Simulation summary

formula & space group & system & method & remark & result & experimental value \\
\hline
PbZn4S4Te & Imm2 & - & M05 & - & calculated band gap 2.1 eV & - \\
ZnPbTe$_{2}$ & Amm2 & - & r2SCAN+rVV10 & - & energy of formation -0.2 eV/atom & - \\
Sb$_{3}$S$_{2}$ & I4/mmm & - & rVV10 & without LO-TO splitting & top optical phonon 145 cm-1 & - \\
Li4NCl & R-3m & +3% biaxial strain in the (10-10) plane & PBE0@PBE & - & calculated band gap 3.6 eV & - \\
Sn$_{3}$Ta$_{2}$S$_{3}$Se$_{7}$ & P3m1 & - & r2SCAN+rVV10 & - & density of states within about 0.4 eV of the Fermi level 0.279 states/eV per atom & - \\
Sm$_{3}$LaN$_{4}$ & Pm$\bar{3}$m & -3.6% [110] uniaxial strain, lateral dimensions fixed & PBEsol & - & net moment 1.9 μB/atom & - \\
AlSe & P6$_{3}$mc & - & r2SCAN+D3(BJ) & - & density 3.528 g/cm³; mean distance to the nearest neighbour 2.443 Å; lattice constant a 3.742 Å; lattice constant c 32.90 Å; mean distance from the Al site to its 4 nearest neighbours 2.475 Å & - \\
B2 GaCo & - & - & GW (G0W0@PBE) & - & calculated band gap 0.0 eV & - \\
AlTi$_{4}$C$_{2}$N$_{3}$ & R3m & - & PBEsol & - & volume 9 Å³/atom & - \\
ordered Cd$_{0.125}$Mg$_{0.875}$S$_{0.75}$Se$_{0.25}$ & P3m1 & - & HSEsol & - & calculated smallest direct gap 3.281 eV & - \\
AgAlS2 & P3m1 & +1% uniaxial strain along [11-20], other dimensions held & TASK & - & calculated band gap 3.1 eV & unstrained AgAlS2 (I-42d): band gap = 3.13 eV (single crystal, room-temperature gap) \\
CrLaCl$_{2}$F$_{4}$ & I4/mmm & +1% equibiaxial strain in (001) & PBEsol & - & largest spin moment on one atom 2.787 μB; magnetocrystalline anisotropy (positive for an easy axis) 0.005 meV/atom; magnetocrystalline anisotropy per volume (positive for an easy axis) 0.038 MJ/m³; orbital moment of the most magnetic element -0.045 μB; energy relative to the unstrained cell 2.211 meV/atom; mean in-plane stress, positive in tension 1.875 GPa & - \\
CuRh & I4$_{1}$/amd & - & r2SCAN & - & calculated band gap 0.0 eV & - \\
GaNi$_{4}$Zr$_{2}$Sb & P$\bar{3}$m1 & - & PBEsol+DMFT & - & largest lasting moment of a d shell in the paramagnet 0.061 μB; largest instantaneous moment of a d shell 1.030 μB; mass enhancement of the quasiparticles 1.187 & - \\
NbW7 & P4/mmm & at 4 GPa & HSE06 & - & volume 16 Å³/atom & - \\
PtPd$_{4}$Mn & C2/m & +3% equibiaxial strain in (001) & CHGNet 0.3.0 (machine-learned potential) & - & volume 16 Å³/atom & - \\
BaZnGa2 & Cmcm & - & MACE-MPA-0 (machine-learned potential) & - & energy of formation -0.3 eV/atom & - \\
FeMnRb$_{2}$C$_{6}$N$_{6}$ & Fm$\bar{3}$m & uniaxial strain ∥ [111]: +1% & PBEsol & - & lattice constant a 9.894 Å; density 3.003 g/cm³; mean distance to the nearest neighbour 1.560 Å; shortest distance from Mn to its first shell of neighbours 1.907 Å; longest distance from Mn to its first shell of neighbours 1.907 Å; mean transverse strain -0.480 % & - \\
C$_{6}$H$_{8}$F$_{4}$Hg$_{2}$N$_{2}$ & P$\bar{1}$ & - & HSE06+D3(BJ) & - & mean electron mass 1.15 m_e & - \\
TiSiO4 & P21 & - & PBEsol & doubtful & hole mass (harmonic mean over directions) 2.637 m_e & - \\
B2 ZnO & - & - & r2SCAN & - & density of states within about 0.2 eV of the Fermi level 0.061 states/eV per atom & - \\
RuNi2Cu5 & C2/m & - & MGGAC & - & spin polarisation near the Fermi level -32.87 %; largest spin moment on one atom 1.699 μB & - \\
Ta4Pd & I4/m & - & r2SCAN & - & volume 17 Å³/atom & - \\
Sc3Al2Ga2N7 & R3m & - & HSE06 & - & energy of formation -1.3 eV/atom & - \\